1. rhombohedral elemental antimony, under 3 GPa pressure: PBEsol (remark: doubtful: the k-mesh, or the interpolation on it, may be too coarse) N(E) within ~0.2 eV of E_F 0.113 states/eV per atom
2. high quartz (silicon dioxide), (0001)-plane biaxial strain: -1%: PBE V/N 13.9 Å3/atom; vs lab value: unstrained SiO2 (P6222): volume 13.23 Å³/atom (diffraction)
3. PbGe2C [#156]: MACE-MPA-0 (machine-learned potential) (remark: doubtful: it includes the strain energy of another functional's geometry) E_form 0.54 eV per atom
4. Pr3InC [#221]: PBE+D4+U magnetization M 1.26 μB per atom
5. Sr2BiNbO6 [#123]: MACE-MPA-0 (machine-learned potential) E_form -2.41 eV per atom
6. Ti5Nb [Pmmm], +1.2% biaxial strain in the (010) plane: optB88-vdW V/N 17.3 Å3/atom
7. ZnAl2SnN4 [#6]: PBEsol E_form -0.71 eV per atom
8. Ba2TiRuO6 [#225], initially I4/m: PBEsol (remark: doubtful: it includes the strain energy of another functional's geometry) E_form -2.55 eV per atom
9. Sn3PbS2Se2, two-dimensional crystal: PBEsol (remark: doubtful) EA 3.12 eV
10. HgMgS2 [P3m1], +2% uniaxial strain along [0001]: PBE avg. transverse strain ε_T -0.579 %
11. CuAu-ordered In0.5Ga0.5Sb [#115]: LDA (remark: without LO-TO splitting) highest-frequency Γ mode without LO–TO splitting 206 cm-1
12. La2ScAlN4 [#160]: PBEsol calculated smallest direct gap 0.228 eV
13. fcc platinum: EAM (force field) V/N 15.1 Å3/atom; vs lab value: volume 15.08 Å³/atom (diffraction)
14. yttrium monoaluminate (YAlO3) [#167], under 4 GPa pressure: PBEsol enthalpy relative to the R32 phase -252.3 meV atom⁻¹
15. AsVSe4 [#187]: PBE+D3(BJ) magnetization M 0.16 μB per atom
16. PbSi5Ge6 [#5]: PBEsol calculated density 4.798 g/cm3, mean nearest-neighbour (NN) spacing 2.417 Å, lattice parameter a 12.63 Å, lattice constant b 5.659 Å, c-axis lattice parameter 7.996 Å, interaxial angle β in the conventional cell 108.4 degrees